formula, symmetry, case, theory, remark, result, experiment
CsAcTeSe, R3m, +1% uniaxial strain along [11-20], DFT (PBEsol), without LO-TO splitting, highest Γ-point phonon frequency 129 cm-1, -
LuPd, P21/m, -, MACE-MPA-0 (machine-learned potential), -, average volume per atom 21.5 Å³ per atom, LuPd (Pm-3m): volume 20.04 Å³/atom (diffraction)
Sr6Bi3I2Br, C2/m, -, r²SCAN+D3(BJ)-ATM, -, ε(0) 13.4, -
Al, -, -, DFT-LDA, -, average volume per atom 15.8 Å³ per atom, volume 16.41 Å³/atom (diffraction)
Hf2ZrNbN4, P4mm, -, DFT (PBEsol), -, bulk elastic modulus 287 GPa, -
orthorhombic GeO8Si2Sn, Immm, -, r2SCAN meta-GGA, -, conduction-band effective mass 0.33 m_0, -
tetragonal At2Cl2Cs2Pb, I4/mmm, +1% uniaxial strain along [110], BEEF-vdW, -, strain-induced change in total energy 0.280 meV per atom; uniaxial tensile stress (negative in compression) 0.201 GPa, -
LaZr2Ir2, I4/mmm, -, PET-MAD-S 1.6 (machine-learned potential), -, bulk elastic modulus 115 GPa, -
tetragonal intermetallic Rh2InSn, P4/mmm, -, DFT-LDA, -, E_form -0.41 eV atom⁻¹, -
orthorhombic intermetallic TiTaNb6, Amm2, on the lattice of TiTaW6, r2SCAN meta-GGA, -, average nearest-neighbor distance ⟨dNN⟩ 2.728 Å; ⟨d⟩ from the Nb site to its 8 NNs 2.750 Å, -
ZnO (zinc oxide), -, -, HSE06 hybrid DFT, -, theoretical energy band gap 2.51 eV, "band gap 3.37 eV (wurtzite, bulk)"
Hf2S, P63/mmc, -1.2% biaxial strain in the (10-10) plane, DFT (PBEsol), without LO-TO splitting, highest Γ-point phonon frequency 336 cm-1, -
hcp Co, P63/mmc, -, mBEEF, -, average volume per atom 10.5 Å³ per atom, volume 11.07 Å³/atom (diffraction)
trigonal N3NbSiZr, P3m1, -, r2SCAN meta-GGA, -, E_form -0.98 eV atom⁻¹, -
cubic CaAlF6 (calcium aluminum fluoride), Fm-3m, -, HSE06 hybrid DFT, -, average volume per atom 16.6 Å³ per atom, -
orthorhombic YScCu2Si2 (yttrium scandium copper silicide), Imm2, -, HSE06 hybrid DFT, -, average volume per atom 17.4 Å³ per atom, -
rhombohedral Y2O3 (yttrium oxide), R-3c, -, r2SCAN meta-GGA, -, average volume per atom 14.6 Å³ per atom, Y2O3 (Ia-3): volume 14.81 Å³/atom (diffraction)
BaCa3Te4, P4/mmm, -, HSE06 hybrid DFT, -, theoretical min. direct gap 2.214 eV, -
L12 AuPd3, -, -, AM05, -, DOS near EF (about ±0.2 eV) 1.346 states/eV per atom; Fermi velocity averaged over the Fermi surface 2.848 10⁵ m/s, -
monoclinic NOP, Cc, +2% biaxial strain in the (001) plane, HSE06 hybrid DFT, -, a 6.752 Å; unit-cell parameter b 6.759 Å; unit cell dimension c 4.648 Å; density 2.567 g cm⁻³; average nearest-neighbor distance ⟨dNN⟩ 1.564 Å; shortest N–X distance (X in the first shell) 1.550 Å, -
Hf3Pd2Zn, P4mm, -, DFT (PBEsol), -, minimum optical phonon frequency ω_min at the Γ point (imaginary modes negative) 67.35 cm-1, -
monoclinic Ba2YZrO6 (barium yttrium zirconium oxide), C2/m, -, r2SCAN meta-GGA, -, average volume per atom 15.9 Å³ per atom, -
orthorhombic FGeLaN2, Cmcm, -, r2SCAN meta-GGA, -, average electronic part of the relative permittivity 4.913; zero-frequency electronic refractive index (directional average) 2.216, -
trigonal intermetallic Ru2Al3, P-3m1, -, SCAN, -, E_form -0.60 eV atom⁻¹, -
hexagonal SrNi2Ge (strontium nickel germanide), P6_3/mmc, -, r2SCAN meta-GGA, -, phonon-limited in-plane resistivity ρab at 300 K 7.931 μΩ·cm; phonon resistivity ρph parallel to c at T = 300 K 118.9 μΩ·cm; electron-phonon coupling strength λ 0.302; mean free path of electrons at 300 K 9.717 nm, -
orthorhombic GaInS2Se, Cmc2_1, -0.75% uniaxial strain along [010], SevenNet-0+D3(BJ) (machine-learned potential), -, minimum optical phonon frequency ω_min at the Γ point (imaginary modes negative) 29.11 cm-1, -
tetragonal CaAu2P4 (calcium gold phosphide), I4/mmm, -, r2SCAN meta-GGA, -, DOS near EF (about ±0.2 eV) 0.302 states/eV per atom, -
MgSbO3, R-3, -, TASK, -, directional harmonic mean hole mass ⟨1/mh*⟩⁻¹ 2.030 m_0, -
orthorhombic As4Ca2Cs3RbSr2, Fmm2, -, r²SCAN+D3(BJ), doubtful: it includes the strain energy of another functional's geometry, mixing enthalpy with respect to P-4m2 Rb2SrCaAs2 and P-4m2 Cs2SrCaAs2 1.845 meV per atom, -
tetragonal intermetallic RuNiAgAl2, I4mm, +0.75% biaxial strain in the (001) plane, HSE06 hybrid DFT, -, DOS near EF (about ±0.2 eV) 0.247 states/eV per atom, -
tetragonal Y2PtO2 (yttrium platinum oxide), I4/mmm, -, r2SCAN meta-GGA, -, average volume per atom 17.2 Å³ per atom, -
hexagonal intermetallic AuAg5, P-62m, -, HISS, -, theoretical energy band gap 0.00 eV, -